Computed values

crystal, space group, case, experimental value, method, remark, result
LaYGeMoO8, I-4, -, -, DFT-PBEsol, -, formation enthalpy -2.7 eV atom⁻¹
ordered Ba0.5Ca0.5AuAs0.75P0.25, Cm, under 1 GPa, -, DFT-r2SCAN, -, lattice constant a 18.52 angstrom; lattice constant b 4.441 angstrom; c 7.697 angstrom; ρ_calc 8.066 g/cc; mean nearest-neighbor separation 2.783 angstrom; smallest first-neighbour distance of calcium 3.079 angstrom
KCaCO3F, P-6m2, -, -, G0W0+BSE, -, binding energy of the first direct exciton 2.155 eV; refractive index n at 589 nm with electron-hole interaction 1.585
Hg1 S3 Sb1, Cmc2_1, at the lattice parameters of InSbS3, -, HSE06+D3(BJ), -, calculated band gap 0.0 eV
AuZn3, Pm-3m, -, -, AM05, without LO-TO splitting, top zone-centre optical mode 179 cm-1
RbAlS2, C2/c, -, -, DFT-r2SCAN, -, mean atomic volume 29 Å³/atom
Pd2AgAs, Fm-3m, -, -, DFT-r2SCAN, -, formation enthalpy -0.1 eV atom⁻¹
Cu2 Ge1 Hg1 S2 Te2, C2, under biaxial strain of +2% in the (010) plane, -, HISS, -, calculated smallest direct gap 1.167 eV; E_strained − E_unstrained 4.282 meV atom⁻¹; average in-plane stress (tensile positive) 1.417 GPa
Ag1 Ge1 La1 Sr1, F-43m, -, -, vdW-DF-cx, -, formation enthalpy -0.6 eV atom⁻¹
Ni2 Sc1 Zr1, P4/mmm, -, -, HISS+SOC, -, calculated band gap 0.0 eV
Zr2AuCd, P4mm, -, -, rSCAN, -, calculated band gap 0.0 eV
Cu1 Nb2 Zr2, I4/mmm, -, -, DFT-PBEsol, -, resistivity ρ at 300 K 39 micro-ohm cm
Cl1 N1 O1, P2_1/c, -, -, rVV10, without LO-TO splitting, top zone-centre optical mode 1916 cm-1
MgLu2SiO6, R-3, -, -, r²SCAN+D3(BJ)-ATM, doubtful: it includes the strain energy of another functional's geometry, formation enthalpy -3.4 eV atom⁻¹
Au1 Mo1 Ti2, Ama2, -, -, BEEF-vdW, -, formation enthalpy -0.2 eV atom⁻¹
Al6 As1 N2 P3, P3m1, -, -, MACE-MPA-0 (machine-learned potential), -, compression modulus 101 GPa
Cs1 O3 Rb1 Sn2, R-3m, under 3 GPa, -, DFT-PBEsol, doubtful, low-frequency dielectric constant 10
Cl1 I5 In2 K1 La1, P1, -, -, DFT-r2SCAN, -, formation enthalpy -1.5 eV atom⁻¹
Au1 Cs1 Hg1 Te2, Cmme, -, -, r²SCAN+D3(BJ)-ATM, -, formation enthalpy -0.6 eV atom⁻¹
SnZr3, I4/mmm, -, -, r²SCAN+rVV10, -, N(E) within ~0.2 eV of EF 0.882 states/eV per atom; average vF 3.524 10⁵ m/s
O2 Se1, P4_12_12, -, "O2 Se1 (P42/mbc): volume = 14.75 Å³/atom (286 K, diffraction)", DFT-PBEsol, -, mean atomic volume 14 Å³/atom
CsBrF2, R-3m, -, -, PET-MAD-S 1.6 (machine-learned potential), -, compression modulus 19 GPa
P4Se3, Pnma, on the lattice of As4Se3, -, HSE06+D3(BJ), without LO-TO splitting, top zone-centre optical mode 514 cm-1
As1 Cu4, I4/m, -2.4% axial strain in the [110] direction, -, SOGGA11, -, N(E) within ~0.2 eV of EF 0.325 states/eV per atom; E_strained − E_unstrained 2.139 meV atom⁻¹; uniaxial tensile stress (negative in compression) -1.752 GPa